[LDA] Y₃InO (space group Pm-3m, #221): V/N = 20.2 Å3/atom
[PET-OMat-S (machine-learned potential)] Ca2Pd (space group I4/mcm): V/N = 27.7 Å3/atom
[HISS] LaScO₂ (space group R-3m, #166), P = 12 GPa: V/N = 17.7 Å3/atom
[r2SCAN+SOC] Cd₅ZnSe₂Te₄ (space group P3m1, #156): V/N = 31.9 Å3/atom
[HSE06] In₃Ga₃P₅Bi (space group Cm, #8): V/N = 24.7 Å3/atom
[r²SCAN] Hf2Pt2AlSb (space group I-42d): V/N = 20.5 Å3/atom
[r²SCAN] KScC₂O₆ (space group R-3, #148): V/N = 12.8 Å3/atom
[HSE12s+SOC] Sr₂Au₃Ga (space group Pmm2, #25): V/N = 25.6 Å3/atom
[r²SCAN] Pb₃O₄ (space group Pbam, #55): V/N = 17.0 Å3/atom; vs expt.: Pb3O4 (P42/mbc): volume 18.20 Å³/atom (293 K, diffraction)
[PET-OMAD-S (machine-learned potential)] ZrSnO₄ (space group C2/c, #15): V/N = 11.4 Å3/atom
[PBEsol] Ga₂Al₂P₃Bi (space group P3m1, #156): V/N = 22.7 Å3/atom
[HISS] RuRh₂Ga₃ (space group P4/mmm, #123): V/N = 13.2 Å3/atom
[r²SCAN] Ca3SeSi3 (space group Cmmm): V/N = 31.6 Å3/atom
[PET-OMAD-S (machine-learned potential)] Ga₆N₄PAs (space group P3m1, #156): V/N = 14.2 Å3/atom
[r²SCAN] HfCo₂In (space group Immm, #71): V/N = 15.0 Å3/atom
[HISS] Zr₂AuAl₃ (space group R-3m, #166): V/N = 17.6 Å3/atom
[HSE06] La₂PdPtIn₂Ga₄ (space group C222, #21): V/N = 21.0 Å3/atom
[r2SCAN+SOC] Sn₂CGe (space group P6₃mc, #186), (10-10) biaxial strain, ε = -3.6%: V/N = 21.0 Å3/atom
[PBEsol] MgSnBr₆ (space group R-3, #148): V/N = 28.0 Å3/atom
[HSE06] HfTi3Ge2 (space group I4mm): V/N = 16.9 Å3/atom
[r²SCAN] half-Heusler TiPtGe (space group F-43m), +1% uniaxial strain along [111]: V/N = 17.6 Å3/atom
[optB88-vdW] Pb₂CdSnTe₄ (space group P4mm, #99), (110) biaxial strain, ε = -0.8%: V/N = 33.8 Å3/atom
[r²SCAN] InAl₂P₂Sb (space group Cm, #8), uniaxially strained by +1.2% along [100]: V/N = 25.0 Å3/atom
[OFR2] CdHgC₄N₄S₄ (space group I-4, #82): V/N = 19.0 Å3/atom
[MACE-MPA-0 (machine-learned potential)] NiSbO2 (space group C2221), +1% uniaxial strain along [100] (remark: doubtful: it relaxed to a cell whose proportions differ from the given one's by over 8%): V/N = 16.1 Å3/atom
[vdW-DF-C09] Mg₃Sc₆Hf₂Ti (space group Cmmm, #65): V/N = 22.1 Å3/atom
[HSE06] Hg₂Cu₃S₃Te₂ (space group R3m, #160): V/N = 23.3 Å3/atom
[r2SCAN+rVV10] MgRuGa (space group Pmmm, #47), (100) biaxial strain, ε = +1.6%: V/N = 18.2 Å3/atom
[r2SCAN+D3(BJ)] Ba₂LiCu (space group P4/mmm, #123): V/N = 35.3 Å3/atom
[BEEF-vdW] GaTaO₄ (space group C2/m, #12): V/N = 12.9 Å3/atom
[PBEsol] Al2B3N5 (space group I-4m2), -2% biaxial strain in the (100) plane: V/N = 7.3 Å3/atom
[GFN1-xTB (tight binding)] GaAl₃PAs₃ (space group Cm, #8), (010) biaxial strain, ε = -0.5%: V/N = 21.9 Å3/atom